With r²SCAN, we obtain for the Ba2WO5 (001) surface (Pnma, #62) an ionization potential of 3.92 eV.
Calculations on zircon-type HfSiO4 with HSE06, of the electrons alone, at long wavelengths yield a birefringence of 0.056 and a n of 1.880.
Calculations on the Y3Pt4Si4 (100) surface (Immm, #71) with r²SCAN yield a surface formation energy of 1.47 J/m^2.
With HSE06, we obtain for Li2Ti6O13 (C2/m, #12) a computed smallest direct gap of 4.69 eV, a crystal density of 3.28 g/cm3 and a formation energy with respect to competing phases of 16 meV/atom. As measured, it has a band gap of 3.52 eV (powder).
Calculations on Mn3Ni (P63/mmc, #194) with r²SCAN yield a noncollinear stabilization energy relative to the most stable collinear configuration of 19.7 meV per magnetic atom, an energy gain of noncollinear order at fixed geometry of 31.1 meV per magnetic atom, a noncoplanar stabilization energy relative to the most stable coplanar or collinear spin configuration of 0.0 meV per magnetic atom, an energy lowering from the trial's own spin structure to the most stable one found, whether collinear or non-collinear of 19.7 meV per magnetic atom, a spin-spin angle θ_ij of the nearest noncollinear pair of 120 ° and a m_net per magnetic atom (spins free to rotate) of 0.00 μB.
With r²SCAN, we obtain for Mg15TaSi16O48 (Cm, #8) a B_0 of 223 GPa.
Calculations on pyrochlore La2Ti2O7 (Fd-3m) with HSE06 (on a learned potential's structures, which DFT didn't relax again where its forces were small, with any size correction from that potential's own relaxations, and in HSE06's lattice) yield a HSE06 diffusion barrier for interstitial hydrogen along the most favourable path of 0.628 eV.
With r²SCAN, we obtain for hexagonal BaTiO3 (P63/mmc, #194) a computed energy band gap of 2.24 eV. Experiment gives BaTiO3 (tetragonal, P4mm) a band gap of 3.2 eV (approximate).
Calculations on Rb2Pb2Se3 (I213) with r2SCAN+rVV10 yield a computed energy band gap of 1.63 eV.
With r²SCAN, we obtain for CuGe12Si16Sb3 (P1) a shear modulus of 56 GPa and a tensile modulus of 135 GPa.
With HSE06, we obtain for Rb3SrNb4(PO4)8 (Cm, #8) (remark: the magnetic order is undecided) a magnetic moment of 0.02 μB/atom.
With r2SCAN+rVV10, against HSE06's band edges, we obtain for H in an interstitial position (H_i) in CdI2-type SiS2 a formation energy of H_i⁺ at the VBM of -0.14 eV.